Calculated properties

tetragonal MnCo7 (P4/mmm, no. 123), biaxially strained by +1% in the (001) plane | PBEsol | unit cell dimension a: 5.657 Å | cell parameter along the c axis: 2.699 Å | volumetric mass density: 8.989 g/cm³ | average nearest-neighbor distance ⟨d_NN⟩: 2.411 Å | minimum distance from Co to its nearest neighbors: 2.409 Å | distance from cobalt to the furthest atom in its first coordination sphere: 2.416 Å
Sr3Ge2As4 (P21/c), -1% biaxial strain in the (001) plane | PBEsol | unit cell dimension a: 7.517 Å | b-axis lattice constant: 18.23 Å | cell parameter along the c axis: 7.490 Å | volumetric mass density: 4.918 g/cm³ | average nearest-neighbor distance ⟨d_NN⟩: 2.660 Å | minimum distance from Sr to its nearest neighbors: 3.087 Å; vs experimental value: Sr3Ge2As4 (P21/c): a = 7.625, b = 18.514, c = 7.47 Å (diffraction structure determination, on the paper's own axes)
1T-HfS2, -2% uniaxial deformation along [1-100] | PBE+D3(BJ) | unit cell dimension a: 3.556 Å | cell parameter along the c axis: 5.783 Å | volumetric mass density: 6.287 g/cm³ | average nearest-neighbor distance ⟨d_NN⟩: 2.524 Å | minimum distance from Hf to its nearest neighbors: 2.524 Å | distance from hafnium to the furthest atom in its first coordination sphere: 2.540 Å; vs experimental value: unstrained HfS2 (P-3m1): a = 3.635, c = 5.856 Å; unstrained HfS2 (hexagonal, P-3m1): density 6 g/cm³
trigonal GaBP2 (P3m1, no. 156), biaxially strained by -1% in the (0001) plane | PBEsol | unit cell dimension a: 3.454 Å | cell parameter along the c axis: 5.927 Å | volumetric mass density: 3.865 g/cm³ | average nearest-neighbor distance ⟨d_NN⟩: 2.067 Å | minimum distance from P to its nearest neighbors: 1.972 Å | distance from phosphorus to the furthest atom in its first coordination sphere: 2.332 Å
trigonal MgIn2HfO6 (P-3m1, no. 164), +2.25% uniaxial deformation along [11-20] | r2SCAN | unit cell dimension a: 3.479 Å | cell parameter along the c axis: 11.99 Å | volumetric mass density: 6.880 g/cm³ | average nearest-neighbor distance ⟨d_NN⟩: 2.082 Å | minimum distance from Mg to its nearest neighbors: 2.203 Å | distance from magnesium to the furthest atom in its first coordination sphere: 2.276 Å
orthorhombic B3PAs2 (Imm2, no. 44) | r2SCAN | unit cell dimension a: 3.323 Å | b-axis lattice constant: 9.968 Å | cell parameter along the c axis: 4.701 Å | volumetric mass density: 4.547 g/cm³ | average nearest-neighbor distance ⟨d_NN⟩: 1.996 Å
Ti2SiGe3 (C222), -2% biaxial strain in the (001) plane | PBEsol | unit cell dimension a: 4.833 Å | b-axis lattice constant: 8.278 Å | cell parameter along the c axis: 8.734 Å | volumetric mass density: 6.495 g/cm³ | average nearest-neighbor distance ⟨d_NN⟩: 2.571 Å | minimum distance from Ge to its nearest neighbors: 2.551 Å
LiNbO3-type LiTaO3, biaxially strained by -2.4% in the (0001) plane | PBE | unit cell dimension a: 5.068 Å | cell parameter along the c axis: 14.14 Å | volumetric mass density: 7.473 g/cm³ | average nearest-neighbor distance ⟨d_NN⟩: 1.936 Å | minimum distance from Li to its nearest neighbors: 1.999 Å | distance from lithium to the furthest atom in its first coordination sphere: 2.273 Å; vs experimental value: unstrained LiTaO3 (3m, R3c): density 7.45 g/cm³ (single crystal); unstrained LiTaO3 (rhombohedral, R3c): a = 5.153, c = 13.755 Å
trigonal YSc5N6 (P-3m1, no. 164) | r2SCAN | unit cell dimension a: 3.236 Å | cell parameter along the c axis: 15.86 Å | volumetric mass density: 4.592 g/cm³ | average nearest-neighbor distance ⟨d_NN⟩: 2.281 Å
La3GdO4Cl4 (Pmm2) | PBE+U | unit cell dimension a: 4.092 Å | b-axis lattice constant: 8.184 Å | cell parameter along the c axis: 6.942 Å
tetragonal ordered Na0.8Li0.2F (I4/mmm, no. 139) | PBE | unit cell dimension a: 3.273 Å | cell parameter along the c axis: 22.82 Å | volumetric mass density: 2.635 g/cm³ | average nearest-neighbor distance ⟨d_NN⟩: 2.213 Å | minimum distance from Li to its nearest neighbors: 2.108 Å | distance from lithium to the furthest atom in its first coordination sphere: 2.314 Å
PdNi3Sn4 (Pm), +2% biaxial strain in the (100) plane | PBEsol | unit cell dimension a: 5.782 Å | b-axis lattice constant: 3.886 Å | cell parameter along the c axis: 6.118 Å | volumetric mass density: 9.149 g/cm³ | average nearest-neighbor distance ⟨d_NN⟩: 2.554 Å | minimum distance from Sn to its nearest neighbors: 2.497 Å
tetragonal Pb2HfTiO6 (P4mm, no. 99), biaxially strained by -0.8% in the (001) plane | PBE | unit cell dimension a: 3.997 Å | cell parameter along the c axis: 8.692 Å | volumetric mass density: 8.812 g/cm³ | average nearest-neighbor distance ⟨d_NN⟩: 2.069 Å | minimum distance from O to its nearest neighbors: 1.779 Å | distance from oxygen to the furthest atom in its first coordination sphere: 2.054 Å
rhombohedral Sc2InAlO6 (R3, no. 146), biaxially strained by +2% in the (0001) plane | r2SCAN | unit cell dimension a: 5.364 Å | cell parameter along the c axis: 13.63 Å | volumetric mass density: 4.805 g/cm³ | average nearest-neighbor distance ⟨d_NN⟩: 2.003 Å | minimum distance from Sc to its nearest neighbors: 2.073 Å | distance from scandium to the furthest atom in its first coordination sphere: 2.211 Å
orthorhombic LaReFe9Co2 (Imm2, no. 44) | PBE | unit cell dimension a: 4.652 Å | b-axis lattice constant: 8.600 Å | cell parameter along the c axis: 8.627 Å
trigonal Zr10Al6O (P-31m, no. 162), biaxially strained by -1.2% in the (11-20) plane | PBE | unit cell dimension a: 8.252 Å | cell parameter along the c axis: 5.448 Å | volumetric mass density: 5.575 g/cm³ | average nearest-neighbor distance ⟨d_NN⟩: 2.617 Å | minimum distance from Al to its nearest neighbors: 2.844 Å | distance from aluminum to the furthest atom in its first coordination sphere: 3.589 Å